According to r2SCAN, tetragonal Y5LiIn4 (space group P4/mmm) (at p = 3 GPa) has a volume per atom of 24.9 Å³/atom.

At the PET-OMAD-S (machine-learned potential) level, trigonal Zr2CuAsP (space group P3m1) (at p = 7.5 GPa) shows a volume per atom of 16.0 Å³/atom.

At the r2SCAN level, monoclinic YI3O9 (space group P21/c) shows a volume per atom of 15.2 Å³/atom.

According to r2SCAN, orthorhombic Ta2W3C2N3 (space group Amm2) (under biaxial strain of -3% in the (010) plane) has a volume per atom of 10.1 Å³/atom.

According to N12, KIn3P2Te2 (space group P-4m2) has a volume per atom of 32.8 Å³/atom.

At the r2SCAN level, monoclinic WMo4 (space group C2/m) shows a volume per atom of 15.8 Å³/atom.

At the MACE-MPA-0 (machine-learned potential) level, cubic perovskite lanthanum ferrite shows a volume per atom of 12.3 Å³/atom. When LaFeO3 (Pnma) is measured, the volume is 12.10 Å³/atom (50 K, diffraction).

At the PBEsol level, orthorhombic SnPtS2Te2 (space group Imm2) shows a volume per atom of 25.6 Å³/atom.